Ti2AuCuSi4 (space group P-4m2), at 5 GPa by DFT-PBEsol => volume 13.7 Å³/atom
h-scandium(III) nitride (space group P63/mmc, No. 194) by DFT (LDA) => volume 12.8 Å³/atom; vs experimental value: ScN (Fm-3m): volume = 10.94 Å³/atom (diffraction)
NbW3 (space group Ama2) by r2SCAN+rVV10 => volume 16.6 Å³/atom
cubic Fe4DyLu (space group F-43m, No. 216) by MACE-MPA-0 (machine-learned potential) => volume 15.8 Å³/atom